r²SCAN+rVV10 run on PbSn (P3m1) finished: density of states within about 0.2 eV of the Fermi level = 0.415 states/eV per atom
r2SCAN meta-GGA run on AlB2-type ScB₂ finished: density of states within about 0.2 eV of the Fermi level = 0.280 states/eV per atom, mean Fermi velocity = 6.343 10⁵ m/s
r²SCAN+D3(BJ) run on SnGeS₂Te₂ (Pm), at 6 GPa finished: density of states within about 0.2 eV of the Fermi level = 0.417 states/eV per atom
DFT (PBE) run on HfTi₂Ta₂N₅ (R3m) (remark: doubtful) finished: density of states within about 0.2 eV of the Fermi level = 0.367 states/eV per atom
DFT-LDA run on CoNi (P6₃/mmc), on the lattice of CoCu finished: density of states within about 0.2 eV of the Fermi level = 1.131 states/eV per atom, mean Fermi velocity = 3.092 10⁵ m/s, spin polarisation near the Fermi level = -71.13 %, largest spin moment on one atom = 1.703 μB [lab value: unstrained CoNi (alloy, Fm-3m): ordered moment 1.8 μB (for Co, neutron diffuse scattering)]
DFT-LDA run on fluorite-type NiSi₂, +1.5% biaxial strain in the (001) plane finished: density of states within about 0.2 eV of the Fermi level = 0.301 states/eV per atom, mean Fermi velocity = 6.845 10⁵ m/s, energy relative to the unstrained cell = 2.340 meV/atom, mean in-plane stress, positive in tension = 1.998 GPa
LAK run on CaRuO₂Se (P4/mmm), at 15 GPa finished: density of states within about 0.2 eV of the Fermi level = 0.600 states/eV per atom, spin polarisation near the Fermi level = 30.17 %
r2SCAN meta-GGA run on LiZn (Pm3̄m) finished: density of states within about 0.2 eV of the Fermi level = 0.291 states/eV per atom, mean Fermi velocity = 11.73 10⁵ m/s, energy relative to the Fd-3m structure = 88.15 meV/atom
DFT-LDA run on VReS₃Se (P3m1) finished: density of states within about 0.2 eV of the Fermi level = 0.934 states/eV per atom, largest spin moment on one atom = 0.000 μB
DFT (PBEsol) run on Bi-IV (Cmce), +1.5% biaxial strain in the (100) plane, other dimensions held finished: density of states within about 0.2 eV of the Fermi level = 0.539 states/eV per atom, mean in-plane stress, positive in tension = 1.748 GPa
DFT (PBEsol) run on Co3Sn3Si (Cm) finished: density of states within about 0.2 eV of the Fermi level = 0.614 states/eV per atom
DFT-LDA run on Ta₃Nb₂N₅ (Amm2) finished: density of states within about 0.2 eV of the Fermi level = 0.079 states/eV per atom
DFT-LDA run on Mo (Im3̄m) finished: density of states within about 0.2 eV of the Fermi level = 0.632 states/eV per atom, mean Fermi velocity = 7.886 10⁵ m/s
r2SCAN meta-GGA run on α-W, +1.5% biaxial strain in the (110) plane finished: density of states within about 0.2 eV of the Fermi level = 0.391 states/eV per atom, mean Fermi velocity = 8.300 10⁵ m/s
DFT (PBEsol) run on CoCu (Cm) finished: density of states within about 0.2 eV of the Fermi level = 0.979 states/eV per atom, spin polarisation near the Fermi level = -64.56 %, largest spin moment on one atom = 1.550 μB
DFT-LDA run on CoNi3Si4 (Pm) finished: density of states within about 0.2 eV of the Fermi level = 0.291 states/eV per atom